DFT results

Q: What does r²SCAN give for Mo in P63/mmc?
A: The mean density of states in a window of roughly ±0.2 eV centred on EF is 1.170 states/eV per atom and the average Fermi velocity is 5.458 10⁵ m/s.

Q: What does GGA-PBEsol give for gallium(III) nitride (GaN) (ε_biax = +2.4% in the (11-20) plane)?
A: The low-frequency dielectric constant is 11.1.
In the lab, unstrained GaN (P63mc) shows a static permittivity of 8.9 (300 K).

Task: estimate the GGA-PBEsol result for rock-salt SnP in Fm-3m (+4.5% uniaxial strain along [001], other dimensions held).
Answer: average distance from each atom to its closest neighbor 2.757 Å, shortest P–X distance (X in the first shell) 2.757 Å and d_max from P to its first coordination shell 2.881 Å

Q: What does PET-MAD-S 1.6 (machine-learned potential) give for YSc2As3 in P4/mmm?
A: The bulk modulus B is 85 GPa.

Q: What does PBE+D3(BJ) give for In2GeSiO7 in Cm (under uniaxial strain of -1.5% in the [100] direction)?
A: The electron band mass is 0.30 m0.

Task: estimate the GGA-PBEsol result for Ni3Cu3Sn2 in R-3m (under 10 GPa pressure).
Answer: calculated band gap 0.00 eV

Q: What does GGA-PBEsol give for Zn2SeTe in R3m?
A: The cell volume per atom is 25.1 Å^3/atom.

Task: estimate the r²SCAN result for Ba3LaTaAl3O12 in Amm2 (remark: doubtful: it includes the strain energy of another functional's geometry).
Answer: ΔEf -3.22 eV per atom

Task: estimate the rVV10 result for Sc2InGaSe6 in R3 (ε_biax = -1% in the (0001) plane) (remark: doubtful: the gap is so narrow that the bands may be inverted).
Answer: harmonic average of the effective mass of holes over crystal directions 0.470 m0

Task: estimate the rigid-ion Morse (force field) result for rutile TiO2 in P42/mnm.
Answer: cell volume per atom 10.5 Å^3/atom
As measured, it has a volume of 10.39 Å³/atom (300 K, diffraction).

Task: estimate the PBE+U result for MgCo2V2O8 in C2/m.
Answer: ΔEf -2.18 eV per atom

Task: estimate the r²SCAN result for Nb4V2C3 in C2/m.
Answer: cell volume per atom 13.1 Å^3/atom

Q: What does GGA-PBE give for In2NP in P3m1?
A: The ΔEf is 0.10 eV per atom.

Task: estimate the r²SCAN result for alpha-cobalt in P6_3/mmc.
Answer: bulk modulus B 219 GPa
Experiment gives it a bulk modulus of 191.4 GPa (isothermal).

Task: estimate the DFT-LDA result for wurtzite gallium(III) phosphide in P6_3mc.
Answer: cell volume per atom 19.9 Å^3/atom
Experiment gives GaP (F-43m) a volume of 20.24 Å³/atom (diffraction).

Task: estimate the r²SCAN result for WMo2 in Fmmm (under uniaxial strain of +1% in the [001] direction).
Answer: calculated band gap 0.00 eV